Computed values

When AlIn2Ga5As8 in Cm is calculated with GGA-PBE, the volume is 25.1 Å³/atom. When a sheet of Ga2SeS in P-3m1 (3 layers) is calculated with vdW-DF2 (remark: doubtful), the ionization potential is 5.85 eV. When Mn2SiGe(001) surface in P2_1, monoclinic (d_slab = 13.8 Å) is calculated with GGA-PBE, the magnetic moment is 0.74 μB/atom. We ran GGA-PBE on B2 CoHf(110) surface (d_slab = 6.7 Å) and found that its surface energy is 1.74 J/m2. We ran GGA-PBEsol on the (100) surface of CoCuGe2 in Pmn21 (3.5 Å film) and found that its density of states within about 0.2 eV of the Fermi level is 1.007 states/eV per atom. We ran GGA-PBE on Hg incorporated on the Cu sublattice (site 2 of 2) in AlGaCu2Se4 in I-4, tetragonal (1 out of 8) and found that its lattice constant a is 5.730 Å, its lattice constant c is 11.31 Å, its mean distance from the doped site to its 4 nearest neighbours is 2.696 Å and its change in volume per atom is 3.745 %. We ran PET-OMat-S (machine-learned potential) on Hf3ZrGe4Si4 in C222 and found that its volume is 17.2 Å³/atom. When GaAlIn2S6 in P1, triclinic is calculated with PET-OMAD-S (machine-learned potential), the shear modulus (Hill average) is 17.42 GPa, the Young's modulus (Hill average) is 42.80 GPa, the highest zone-centre vibration of the computed cell is 485.9 cm⁻¹, the energy of mixing from InGaS3 and InAlS3 in the Cc structure is 0.249 meV/atom, the Poisson's ratio (Hill average) is 0.229 and the longitudinal speed of sound in a polycrystal is 3.697 km/s. When the (110) surface of rock-salt ZrN in Fm-3m (9.8 Å film) is calculated with GGA-PBEsol, the density of states within about 0.2 eV of the Fermi level is 0.361 states/eV per atom. When an atomically thin sheet of α-MgCl2 (2-layer) is calculated with PBE+D3, the calculated band gap is 5.83 eV. Experimentally, bulk MgCl2 (R-3m) has a band gap of 9.2 eV. We ran GGA-PBE on VTa(100) surface in Cmmm, orthorhombic (d_slab = 9.7 Å) and found that its density of states within about 0.2 eV of the Fermi level is 1.079 states/eV per atom. When neutral interstitial O in wurtzite BeO in P6_3mc, hexagonal (36-atom simulation cell, +2.4% equibiaxial strain parallel to (0001)) is calculated with HSE06@PBE, the calculated widest gap near the Fermi level is 8.198 eV and the calculated gap between filled and empty levels is 8.198 eV. In the lab, undoped BeO (P63mc) shows a band gap of 10.6 eV. We ran GGA-PBE on theta-Al2O3 and found that its lattice constant a is 11.95 Å, its lattice constant b is 2.945 Å and its lattice constant c is 5.679 Å. In the lab, Al2O3 (C2/m) shows a = 11.86, c = 5.63 Å (powder, X-ray diffraction, on the paper's own axes). We ran HSEsol on As incorporated on the Se sublattice in Sn2S3Se in Imm2, orthorhombic (1 out of 4) and found that its calculated widest gap near the Fermi level is 0.436 eV and its calculated gap between filled and empty levels is 0.000 eV. We ran SevenNet-l3i5 (machine-learned potential) on InPN2O in Cm, monoclinic and found that its volume is 13.7 Å³/atom. We ran GLLB-SC on CdGeBr6 in R3, rhombohedral and found that its calculated smallest direct gap is 2.783 eV.